Simulation summary

Q: What does PBE give for ordered NiAs0.5Sb0.5 (#187) (uniaxially strained by -1.5% along [11-20])?
A: The density of states within about 0.2 eV of the Fermi level is 0.501 states/eV per atom, the mean Fermi velocity is 5.963 10⁵ m/s, the energy relative to the unstrained cell is 1.166 meV/atom and the uniaxial stress, positive in tension is -1.500 GPa.

Q: What does PBEsol give for Fe2CoPd2 (I4mm) (on the lattice of Fe2CoNi2)?
A: The mean distance to the nearest neighbour is 2.384 Å and the mean distance from the Pd site to its 10 nearest neighbours is 2.476 Å.

Q: What does PBE give for K2OsCl5Br (I4mm) (+3% biaxial strain in the (001) plane)?
A: The lattice constant a is 7.316 Å, the lattice constant c is 9.819 Å, the density is 3.321 g/cm³, the mean distance to the nearest neighbour is 2.640 Å, the shortest distance from Cl to its first shell of neighbours is 2.352 Å and the longest distance from Cl to its first shell of neighbours is 2.355 Å.

Q: What does rev-vdW-DF2 give for SnMgO2 (#8) (remark: doubtful)?
A: The hole mass (harmonic mean over directions) is 1.450 m_e.

Q: What does PBE give for InGa2AlSb4 (#160)?
A: The density is 5.033 g/cm³, the mean distance to the nearest neighbour is 2.713 Å, the lattice constant a is 4.476 Å, the lattice constant c is 43.83 Å and the mean distance from the Sb site to its 4 nearest neighbours is 2.741 Å.

Task: estimate the PBEsol result for CdMnZnS3 (#44) (ε_biax = +0.75% in the (001) plane) (remark: doubtful).
Answer: hole mass (harmonic mean over directions) 2.355 m_e

When unstrained C (diamond, Fd-3m) is measured, the highest zone-centre phonon is 1332.3 cm⁻¹ (triply degenerate, only first-order mode, Raman).
Q: What does PET-OMat-S+D3(BJ) (machine-learned potential) give for cubic diamond (carbon) (ε_biax = +3% in the (110) plane) (remark: without LO-TO splitting)?
A: The highest zone-center phonon is 1259 cm⁻¹.

Q: What does PBE give for L12 Pt3Mn (Pm-3m) (spins alternating (110) planes)?
A: The density is 17.55 g/cm³ and the mean distance to the nearest neighbour is 2.777 Å.

Task: estimate the PBEsol result for Pb3ZnS3Se (#6).
Answer: volume 29.4 Å³ per atom

Q: What does rSCAN give for NbAs (P-6m2)?
A: The density of states within about 0.2 eV of the Fermi level is 0.189 states/eV per atom.

When unstrained AgCrSe2 (hexagonal delafossite-type, polar R3m) is measured, the saturation moment per atom is 0.7 μB (single crystal, in a saturating field, pulsed-field magnetization).
Task: estimate the PBE+U result for silver chromium diselenide (#160) (ε_biax = +1% in the (0001) plane).
Answer: magnetic moment 0.75 μB per atom

Task: estimate the PBE result for GeSi2O6 (#21) (uniaxially strained by +1.6% along [001]).
Answer: energy relative to the unstrained cell 0.910 meV/atom and uniaxial stress, positive in tension 1.298 GPa

Q: What does PBEsol give for Cu3GaN (#221)?
A: The density of states within about 0.2 eV of the Fermi level is 0.372 states/eV per atom, the shear modulus (Hill average) is 33.07 GPa, the Young's modulus (Hill average) is 92.06 GPa, the elastic constant C11 is 203.9 GPa, the elastic constant C12 is 111.2 GPa and the elastic constant C44 is 26.31 GPa.

Q: What does PBEsol give for LuInGa2O6 (P-3m1)?
A: The density is 7.490 g/cm³, the mean distance to the nearest neighbour is 1.988 Å and the lattice constant a is 3.372 Å.

Task: estimate the PBEsol0 result for Pb2HfTiO6 (Fm-3m) (+2.25% biaxial strain in the (001) plane, other dimensions held) (remark: doubtful: the step to a band edge, which was taken from another method's bands, may not hold here).
Answer: computed smallest direct gap 4.527 eV

Task: estimate the MACE-MPA-0 (machine-learned potential) result for ordered TiSi0.625Ge0.375 (#12) (ε_biax = -3% in the (100) plane) (remark: doubtful).
Answer: energy relative to the unstrained cell 9.651 meV/atom and mean in-plane stress, positive in tension -3.926 GPa

Q: What does rVV10 give for CuSn2ZnO4 (#129)?
A: The volume is 15.4 Å³ per atom.

Q: What does PBE give for PdPt3Ge4 (Pm) (on the lattice of Ni3PdGe4)?
A: The density of states within about 0.2 eV of the Fermi level is 0.239 states/eV per atom.

Q: What does SevenNet-0 (machine-learned potential) give for K4AgAuBi2 (C2/m) (+1% biaxial strain in the (100) plane)?
A: The energy relative to the unstrained cell is 0.485 meV/atom and the mean in-plane stress, positive in tension is 0.209 GPa.

In the lab, unstrained Si (4-layer polytype, P63/mmc) shows a highest zone-centre phonon of 516 cm⁻¹ (powder, Raman at room temperature).
Task: estimate the r²SCAN result for hexagonal diamond silicon (#194) (uniaxial ε_[0001] = +2.4%, ε⊥ = 0) (remark: without LO-TO splitting).
Answer: highest zone-center phonon 506 cm⁻¹

Task: estimate the HSE06 result for a sheet of PbCl2.
Answer: electron affinity 3.88 eV

Task: estimate the PW91 result for NiInSi (I4mm).
Answer: formation energy 0.04 eV per atom

Q: What does PBEsol give for SnSi2O6 (#21) (ε_biax = +3% in the (001) plane)?
A: The lattice constant a is 5.397 Å, the lattice constant b is 9.829 Å, the lattice constant c is 5.637 Å, the density is 3.008 g/cm³, the mean distance to the nearest neighbour is 1.667 Å and the shortest distance from O to its first shell of neighbours is 1.634 Å.

As measured, Y (P63/mmc) has a = 3.65, c = 5.73 Å (hexagonal) and a density of 4.469 g/cm³ (α, hcp).
Task: estimate the PBEsol result for hcp Y (P63/mmc).
Answer: lattice constant a 3.593 Å, lattice constant c 5.592 Å, density 4.722 g/cm³, mean distance to the nearest neighbour 3.482 Å, shortest distance from Y to its first shell of neighbours 3.482 Å and longest distance from Y to its first shell of neighbours 3.593 Å

Task: estimate the PBE result for a two-dimensional (2D) nanosheet of HfSnSe2Te2 (uniaxially strained in-plane by +1%, normal to a shortest lattice vector) (remark: doubtful).
Answer: work function 5.46 eV

Task: estimate the PBEsol result for SnGeSb2Te5 (Cm) (+2% biaxial strain in the (010) plane).
Answer: mean in-plane stress, positive in tension 1.430 GPa

Q: What does HSE06@PBE give for NaLiAsPN4 (#82) (uniaxial ε_[001] = +1.5%, ε⊥ = 0)?
A: The computed smallest direct gap is 5.894 eV.

Task: estimate the LDA result for TaW2N3 (P-6m2) (-2% biaxial strain in the (0001) plane).
Answer: volume 9.9 Å³ per atom

Q: What does PBE give for Ba2Ca3Co9 (#160)?
A: The magnetic moment is 0.86 μB per atom.

Task: estimate the PBEsol result for HfZrSnO6 (#156).
Answer: hole mass (harmonic mean over directions) 0.971 m_e

Q: What does PBEsol give for ordered In0.5Al0.5N (#8)?
A: The volume is 12.8 Å³ per atom.

Q: What does LDA give for ordered Hf0.5Ti0.5O2 (#31) (ε_biax = -3.6% in the (010) plane)?
A: The computed smallest direct gap is 3.890 eV.